{"formula": "SnInAg", "sg": "Cm", "xc": "DFT-PBE", "remark": "doubtful", "mean Fermi velocity [10⁵ m/s]": 10.05}
{"formula": "ScLa3", "sg": "Imm2", "case": "+2.4% uniaxial strain along [010]", "xc": "DFT-PBEsol", "mean Fermi velocity [10⁵ m/s]": 2.148, "energy relative to the unstrained cell [meV/atom]": 2.398, "uniaxial stress, positive in tension [GPa]": 1.136}
{"formula": "YbSi", "sg": "Cmcm", "case": "+1.6% uniaxial strain along [100], other dimensions held", "xc": "DFT (r2SCAN)", "remark": "doubtful", "mean Fermi velocity [10⁵ m/s]": 3.714}
{"formula": "CuNi", "sg": "Cmmm", "xc": "DFT (LDA)", "mean Fermi velocity [10⁵ m/s]": 3.274}
{"formula": "Au3Pd", "sg": "Pm-3m", "case": "on the lattice of NiAu3", "xc": "SCAN", "remark": "doubtful", "mean Fermi velocity [10⁵ m/s]": 10.05}
{"formula": "zirconium nitride (ZrN)", "sg": "P63/mmc", "case": "+1.5% biaxial strain in the (10-10) plane", "xc": "revPBE", "remark": "doubtful", "mean Fermi velocity [10⁵ m/s]": 4.489}
{"formula": "MoTiN2", "sg": "P-3m1", "xc": "DFT (r2SCAN)", "mean Fermi velocity [10⁵ m/s]": 3.521}
{"formula": "NiPtS2", "sg": "Pmmm", "case": "-3% biaxial strain in the (001) plane", "xc": "DFT-PBEsol", "remark": "doubtful", "mean Fermi velocity [10⁵ m/s]": 2.991}
{"formula": "Bi2SnPb", "sg": "P3m1", "xc": "SCAN", "remark": "doubtful", "mean Fermi velocity [10⁵ m/s]": 6.025}
{"formula": "manganese bismuth (MnBi)", "sg": "P63/mmc", "case": "-0.75% biaxial strain in the (11-20) plane", "xc": "DFT (LDA)", "mean Fermi velocity [10⁵ m/s]": 3.253, "spin polarisation near the Fermi level [%]": -27.42, "largest spin moment on one atom [μB]": 2.910, "energy relative to the unstrained cell [meV/atom]": 0.978, "mean in-plane stress, positive in tension [GPa]": -0.759, "experimental value": "MnBi (P63/mmc): ordered moment = 3.9 μB (for Mn, at 5 K, by neutron diffraction, on a single crystal)"}
{"formula": "ScGdTe2", "sg": "R-3m", "case": "+0.8% uniaxial strain along [1-100]", "xc": "DFT-PBEsol", "mean Fermi velocity [10⁵ m/s]": 2.989, "largest spin moment on one atom [μB]": 6.674, "energy relative to the unstrained cell [meV/atom]": 0.174, "uniaxial stress, positive in tension [GPa]": 0.324}
{"formula": "Al2In", "sg": "I4/mmm", "case": "at 4 GPa", "xc": "revPBE", "mean Fermi velocity [10⁵ m/s]": 12.44}
{"formula": "zirconium monochloride (ZrCl)", "sg": "R-3m", "xc": "optB88-vdW", "mean Fermi velocity [10⁵ m/s]": 2.079}
{"formula": "ZnBC", "sg": "P-6m2", "xc": "MS2", "remark": "doubtful", "mean Fermi velocity [10⁵ m/s]": 8.859}
{"formula": "hcp V", "sg": "P63/mmc", "xc": "AM05", "remark": "doubtful", "mean Fermi velocity [10⁵ m/s]": 3.338}
{"formula": "NiCoAl2", "sg": "P4/mmm", "xc": "rSCAN", "remark": "doubtful", "mean Fermi velocity [10⁵ m/s]": 6.430}
{"formula": "CuAg2Sn", "sg": "Fm-3m", "case": "at 12 GPa", "xc": "DFT (r2SCAN)", "remark": "doubtful", "mean Fermi velocity [10⁵ m/s]": 13.13}
{"formula": "zirconium monotelluride (ZrTe)", "sg": "P-6m2", "case": "+0.75% biaxial strain in the (0001) plane", "xc": "revPBE", "mean Fermi velocity [10⁵ m/s]": 2.894}
{"formula": "CuAu", "sg": "Pm-3m", "xc": "PBE+D3(BJ)", "remark": "doubtful", "mean Fermi velocity [10⁵ m/s]": 10.26}
{"formula": "Pb2CGe", "sg": "P-4m2", "xc": "DFT-PBE", "remark": "doubtful", "mean Fermi velocity [10⁵ m/s]": 4.062}
{"formula": "InMg", "sg": "P-6m2", "xc": "DFT-PBE", "remark": "doubtful", "mean Fermi velocity [10⁵ m/s]": 11.43}
{"formula": "selenium (Se)", "sg": "Pmma", "case": "-1.2% biaxial strain in the (100) plane", "xc": "vdW-DF2", "remark": "doubtful", "mean Fermi velocity [10⁵ m/s]": 8.893}
{"formula": "platinum monobismuthide (PtBi)", "sg": "Pm-3m", "xc": "SCAN", "remark": "doubtful", "mean Fermi velocity [10⁵ m/s]": 10.15}
{"formula": "Nb2CuAl", "sg": "Pmmm", "case": "+1% biaxial strain in the (001) plane, other dimensions held", "xc": "DFT (LDA)", "remark": "doubtful", "mean Fermi velocity [10⁵ m/s]": 3.418}